When Hf4SnS5Se5 in P3m1 is calculated with SevenNet-0+D3(BJ) (machine-learned potential), the second-order elastic constant C44 is 11.41 GPa and the Poisson's ratio (Hill) is 0.265.

When ZrIn6 in Fm-3m is calculated with HSE, the formation enthalpy is -0.14 eV atom⁻¹.

When LiSeAsS in Cm ((100) in-plane biaxial strain of -1%) is calculated with SCAN (remark: doubtful), the electron band mass is 0.11 m0.

When Mg3ZnHf4Co6 in Pm is calculated with GGA-PBEsol, the formation enthalpy is -0.09 eV atom⁻¹.

When Nb3MoRu2 in P4/mmm is calculated with SevenNet-0 (machine-learned potential), the lowest optical phonon frequency at Γ (imaginary shown as negative) is 60.53 cm^-1.

We ran r²SCAN on Co2B (dicobalt boride) in I4/mcm and found that its transverse elastic wave velocity in the polycrystal is 4.018 km s⁻¹ and its Debye temperature (elastic) is 651.6 K.

We ran GGA-PBEsol on Ba2LuInAu2Te6 in C2/m and found that its volume per atom is 30.0 Å³ per atom.

We ran r²SCAN on NbMnCoPt in Pmmm (remark: doubtful) and found that its G_H is 94.71 GPa, its E_Hill is 243.5 GPa, its local orbital moment on the most magnetic species is 0.021 μB, its Poisson's ratio (Hill) is 0.285, its longitudinal wave velocity of the polycrystalline aggregate is 5.147 km s⁻¹ and its transverse elastic wave velocity in the polycrystal is 2.821 km s⁻¹.

We ran r²SCAN on MgLa3Ru in Pm-3m (+0.5% biaxial strain in the (001) plane) and found that its volume per atom is 34.0 Å³ per atom.

We ran LDA on Pt2Te3 in R-3m and found that its volume per atom is 23.3 Å³ per atom. In the lab, it shows a volume of 23.54 Å³/atom (diffraction).

We ran N12 on Sb3Ga3N5As in P3m1 ((0001) in-plane biaxial strain of +0.5%) and found that its theoretical VBM–CBM gap is 0.00 eV.

When MnFe14Si in Cmmm (+2.25% uniaxial deformation along [100], cell otherwise fixed) is calculated with SOGGA, the magnetic moment is 1.88 μB/atom.

We ran vdW-DF-cx on FeAlSn in I4mm (+0.75% biaxial strain in the (001) plane) and found that its DOS within ~0.2 eV of E_F is 0.198 states/eV per atom, its average Fermi velocity is 5.794 10⁵ m/s, its spin polarization near E_F is 84.95 % and its largest local magnetic moment (spin contribution) is 1.169 μB.

We ran HSE on ordered Cd0.375Zn0.625S0.75Te0.25 in P3m1 and found that its electron band mass is 0.17 m0.

We ran GAM on Lu4NO3 in Pm-3m and found that its formation enthalpy is -1.86 eV atom⁻¹.

When D03-ordered triiron aluminide (under uniaxial strain of -0.75% in the [110] direction) is calculated with LDA, the volume per atom is 10.8 Å³ per atom.